Computed values

MACE-MPA-0 (machine-learned potential) gives Fe2GaSi (P-6m2) an average volume per atom of 14.0 Å³/atom. MACE-MPA-0 (machine-learned potential) predicts that FeMnO2 (C2/m) has an average volume per atom of 11.3 Å³/atom. PET-OMat-S (machine-learned potential) gives Cr3Fe3Ni2C2 (P-4m2) an average volume per atom of 10.6 Å³/atom. Measurements on MoSi2 (I4/mmm) find a volume of 13.42 Å³/atom (diffraction). SCAN predicts that beta-MoSi2 (P6222) has an average volume per atom of 13.3 Å³/atom. In experiments on CdS (F-43m), the volume is 24.81 Å³/atom (diffraction). PBEsol gives zinc-blende cadmium sulphide an average volume per atom of 24.7 Å³/atom. PBE predicts that Bi2TiAlO6 (P4/mmm) has an average volume per atom of 11.8 Å³/atom. In the lab, BiScO3 (C2) shows a volume of 13.73 Å³/atom (diffraction). PBE gives BiScO3 (bismuth scandate) (R3c) an average volume per atom of 14.1 Å³/atom. PBEsol predicts that RuNiAl2 (P4/mmm) has an average volume per atom of 12.5 Å³/atom.